Calculated properties

Cs$_4$CuCl$_5$ (P$\bar{4}$m2)
functional: r²SCAN+rVV10
ρ$_{calc}$: 4.17 g/cm^3
energy of cohesion: 3.37 eV/atom

anti-Ruddlesden-Popper Ba$_4$Sb$_2$O
functional: diffusion Monte Carlo on cohesion (with LDA's fixed nodes)
DMC atomization energy per atom: 3.95 eV/atom

K$_{35}$F$_{37}$ (P$\bar{1}$)
functional: r²SCAN+rVV10
net magnetization: 0.0 μB per atom

beryllium fluoride (I$\bar{4}$3m)
functional: DFT (r2SCAN)
ρ$_{calc}$: 1.63 g/cm^3
energy above the convex hull of competing phases: 15 meV atom⁻¹
energy of cohesion: 5.34 eV/atom
experiment: BeF2 (amorphous): density 1.986 g/cm³ (298 K); BeF2 (β-cristobalite, Fd-3m): cohesive energy 359.4 kcal/mol

MgGeP2 (I-42d)
functional: r²SCANh
formation energy per atom: -0.4 eV/atom

ordered Hf$_{0.75}$Ti$_{0.25}$O$_2$ (Fmm2)
functional: r²SCANh
net magnetization: 0.0 μB per atom

Ca6Pr3Cu2Bi9 (P-3)
functional: DFT-PBE
remark: 4f moments left out
net magnetization: 0.0 μB per atom

TaIrSi (Pnma), without spin polarization
functional: DFT-PBE
shear modulus of elasticity: 126 GPa
E-modulus: 325 GPa

cubic K$_2$LiAlF$_6$
functional: G0W0 from r²SCAN
minimum direct G0W0 band gap (r2SCAN starting point): 13.00 eV
energy difference between the lowest direct and fundamental quasiparticle gaps (G₀W₀, r²SCAN starting point): 0.00 eV

Rb2Mn3Te4 (Ibam)
functional: DFT-PBE
volume: 33 Å³/atom

KBiTi$_2$O$_6$ (Pmma)
functional: DFT-PBEsol
ρ$_{calc}$: 5.74 g/cm^3
experiment: K0.5Bi0.5TiO3 (alloy, tetragonal, P4mm): density 5.77 g/cm³ (ceramic, 298 K, X-ray density, powder XRD Rietveld)

Cr3Si-type Nb$_3$Si
functional: DFT (r2SCAN)
volume: 17 Å³/atom
experiment: Nb3Si (Pm-3m): volume 18.79 Å³/atom (diffraction)